Calculated properties

With r2SCAN, we obtain for Zn2Ni5Si in #139 a stiffness matrix element C11 of 281 GPa, a stiffness matrix element C12 of 120 GPa, a stiffness matrix element C13 of 180 GPa, a stiffness matrix element C33 of 236 GPa, a stiffness matrix element C44 of 122 GPa and a stiffness matrix element C66 of 86.9 GPa. Calculations on Ga4Pt3NiLa2 in #115 with r2SCAN yield a Fermi-level DOS including spin-orbit effects of 0.64 per eV per atom. With r2SCAN+rVV10, we obtain for CsAs4O6Br in #191 a shortest As–O bond length of 1.81 angstrom, a shortest Cs–O bond length of 3.26 angstrom and a shortest As–Br bond length of 3.56 angstrom. With r2SCAN+rVV10, we obtain for K2Na2NpS4 in C2/m an average QTAIM atomic volume of K of 21.7 Å³, an average QTAIM atomic volume of Na of 10.1 Å³, an average QTAIM atomic volume of Np of 19.8 Å³ and an average QTAIM atomic volume of S of 37.6 Å³. Calculations on SiO2 in #217 with r2SCAN yield an average electron effective mass of 0.63 m_e. Experimentally, SiO2 (amorphous) has an electron mass of 0.5 m_e (film, tunnelling effective mass, thermally grown thin oxide, Fowler-Nordheim tunnelling). With HSE06, we obtain for cubic double perovskite WMnSr2O6 in #225 a maximum absolute local magnetic moment on Mn (atomic-sphere integration) of 4.17 Bohr magnetons. Experimentally, WMnSr2O6 (P21/c) has an ordered moment of 4.54 μB (for Mn, 2.4 K, neutron powder diffraction). With r2SCAN, we obtain for Zr6As2N in C2/m a stiffness matrix element C11 of 202 GPa, a stiffness matrix element C12 of 101 GPa, a stiffness matrix element C13 of 97.4 GPa, a stiffness matrix element C22 of 232 GPa, a stiffness matrix element C23 of 109 GPa and a stiffness matrix element C33 of 225 GPa. Calculations on Zr2ON2 in #1 with HSE06 yield a computed minimum vertical gap between the valence and conduction bands of 2.94 eV and a bandgap calculated with spin–orbit coupling (SOC) of 2.85 eV. Calculations on ScZr2AuN in P4/mmm with r2SCAN yield a bulk resistivity times mean free path along the axis where the product is largest of 40.9 ×10⁻¹⁶ Ω m². Calculations on Ti5Cr in Cmmm with r2SCAN yield a bulk resistivity times mean free path along the axis where the product is largest of 18.5 ×10⁻¹⁶ Ω m². With r2SCAN, we obtain for Ca2AgGa2 in C2/m a plasma frequency ωp of 2.97 eV, a √⟨v_F²⟩ of 3.96 ×10⁵ m/s, a ρ·λ of 24.1 ×10⁻¹⁶ Ω m², a plasma frequency along the direction where it is lowest of 2.31 eV, a maximum plasma frequency of 3.60 eV and a resistivity–mean free path product along the best axis of 17.2 ×10⁻¹⁶ Ω m². With r2SCAN+rVV10, we obtain for ZrNCl in R-3m a pressure coefficient of the band gap dE_g/dP of -22.5 meV/GPa, a computed derivative of the band gap with respect to ln V of 0.90 eV, a computed dE_g^dir/d ln V of -0.43 eV and a bulk modulus of elasticity of 39.9 GPa.